Simulation summary

LDA predicts that WSnTe2Se2 (space group P-1) (remark: doubtful: it includes the strain energy of another functional's geometry) has an enthalpy of formation of -0.12 eV/atom.
SevenNet-0 (machine-learned potential) predicts that ScBiSb2Se3Te3 (space group Pm) has a transverse acoustic velocity v_T in polycrystalline form of 0.972 km s⁻¹ and a θ_D from the mean sound velocity of 101.8 K.
optB86b-vdW gives a neutral Se vacancy (next to 3 Nb) in WNbS2Se2 (space group P3m1) (24-atom cell, from the pure elements) (remark: doubtful: it includes the strain energy of another functional's geometry) a defect formation energy of 2.14 eV.
PBE predicts that A15 Nb3Ga has a near-Fermi-level density of states (DOS, window half-width ≈ 0.4 eV) of 1.246 states/eV per atom.
PBEsol predicts that the zirconium titanate(001) surface (space group P2/c) (slab thickness = 10.2 Å) has an electron affinity of 3.83 eV.
PBEsol predicts that Al11GeH36 (space group C2/m) has a lattice constant a of 10.86 Å, a cell length b of 11.63 Å and a length of lattice vector c of 9.123 Å.
PBEsol predicts that a Cu atom occupying a Ni lattice site (Cu_Ni) in MgGdNi4 (space group F-43m) (substitution level 1/16) has a lattice constant a of 6.931 Å, an average distance from the dopant site to its 6 nearest neighbors of 2.462 Å and a relative variation of the volume per atom of 0.503 %.
PBEsol gives the Al6SbP2As3(10-10) surface (space group P31m) (slab thickness = 6.0 Å) an average nearest-neighbor distance of 2.387 Å, a separation of the film's two opposite outermost atomic planes of 4.528 Å and a minimum atomic pair distance r_min of 2.300 Å.
r2SCAN gives the WC-type niobium(III) nitride(11-20) surface (space group P-6m2) (slab thickness = 7.4 Å) (remark: doubtful: it includes the strain energy of another functional's geometry) a surface energy γ of 3.15 J/m^2.
r2SCAN predicts that the CuGaSSe(010) surface (space group Cc) (slab thickness = 3.9 Å) (remark: doubtful: it includes the strain energy of another functional's geometry) has a surface energy γ of 0.38 J/m^2.
r²SCAN+D4 gives InSb3Te6 (space group Cm) a near-Fermi-level density of states (DOS, window half-width ≈ 0.4 eV) of 0.129 states/eV per atom.
rev-vdW-DF2 predicts that a sheet of LiOH (space group P4/nmm) (1 layer) has an electron affinity of 1.58 eV.
PBEsol gives the (001) surface of β-FeB (space group Pnma) (6.0 Å film) a near-Fermi-level density of states (DOS, window half-width ≈ 0.2 eV) of 0.627 states/eV per atom, a spin polarization near the Fermi level of -46.12 % and a maximum spin magnetic moment on a single atom of 1.999 μB.
r2SCAN predicts that a Nb atom occupying a vanadium lattice site (Nb_V) (14-fold site) in V5B2Si (space group I4/mcm) (dopant: Nb, 10%) has a near-Fermi-level density of states (DOS, window half-width ≈ 0.4 eV) of 0.461 states/eV per atom.
r²SCAN+rVV10 gives a neutral Li interstitial in WMoSe2Te2 (space group P-6m2) (24-atom cell) a calculated widest gap in the density of states around E_F of 0.729 eV and a calculated energy of the lowest unoccupied state relative to the highest occupied state of 0.000 eV.
PBE+D3 predicts that the CaHgSb(10-10) surface (space group P-62m) (slab thickness = 13.8 Å) has a calculated bandgap of 0.00 eV.
Experimentally, SiO2 (P42/mnm) has an optical gap of 8.75 eV (single crystal, 290 K, optical absorption threshold). HSE06@PBE predicts that orthorhombic tridymite (silicon(IV) oxide) (space group C222_1) has a calculated E_g (direct) of 7.389 eV.
Experiment gives Ge (diamond, Fd-3m) a work function of 5 eV. WC gives the germanium(0001) surface (space group P6_3/mmc) (slab thickness = 5.0 Å) a work function φ of 4.18 eV.
PBE+D3(BJ) gives a two-dimensional crystal of TiSSe (space group P6_3mc) (5 ML) an average nearest-neighbor distance of 2.453 Å, a distance between the outermost atomic planes of 26.65 Å and an average interlayer spacing of 5.913 Å.
PBEsol predicts that TaWO4 (space group Cmmm) has a V/N of 11.4 A^3/atom.
TPSS predicts that Ti2GeSi3 (space group P2/c) has a near-Fermi-level density of states (DOS, window half-width ≈ 0.4 eV) of 0.365 states/eV per atom.
PBEsol gives Co7Al9 (space group Pm-3m) a near-Fermi-level density of states (DOS, window half-width ≈ 0.4 eV) of 0.543 states/eV per atom, a spin polarization near the Fermi level of 10.98 % and a maximum spin magnetic moment on a single atom of 0.320 μB.
PBE predicts that GaVC2 (space group P6_3mc) has a harmonic mean of the directional hole effective masses of 0.526 m₀, a G_Hill of 57.54 GPa, a VRH-averaged elastic modulus E of 154.2 GPa, a C11 of 262.1 GPa and a C12 of 134.1 GPa.
Experiment gives bulk InSe (rhombohedral, R3m) a smallest direct gap of 1.35 eV. LDA gives a two-dimensional crystal of monoclinic indium(II) selenide (3 ML) a calculated E_g (direct) of 1.425 eV.
PBE gives As substituting for Si (next to 4 Si) in Si5Ge3 (space group P-43m) (1 in 40) a substitution energy E_sub of 0.52 eV.
PBEsol predicts that the SnGe2SeTe2(11-20) surface (space group P3m1) (slab thickness = 8.3 Å) has an ionization potential of 4.69 eV.
LDA predicts that a thin film exposing the (100) face of NbWGe2Si2 (thickness: approx. 12 Å, indexing: ordered cell) has a near-Fermi-level density of states (DOS, window half-width ≈ 0.2 eV) of 0.573 states/eV per atom.
PBE0@PBE predicts that Li2SbAsO6 (space group R3) has a calculated bandgap of 5.92 eV.
PBEsol predicts that the zinc blende aluminium antimonide(110) surface (slab thickness = 6.5 Å) has an average nearest-neighbor distance of 2.661 Å, a separation of the film's two opposite outermost atomic planes of 4.880 Å and a minimum atomic pair distance r_min of 2.653 Å.
As measured, PbTe (Fm-3m) has an electron affinity of 4.7 eV. revTPSS gives the lead monotelluride(010) surface (space group P6_3/mmc) (slab thickness = 11.6 Å) an electron affinity of 4.27 eV.
In experiments on Ga (Cmce), the mean surface energy is 0.77 J/m² (293 K). PET-OMAD-S (machine-learned potential) gives the elemental gallium(010) surface (space group Cmce) (slab thickness = 7.7 Å) a surface energy γ of 0.84 J/m^2.
PBE gives calcium digermanide (space group P-3m1) an enthalpy of formation of -0.46 eV/atom.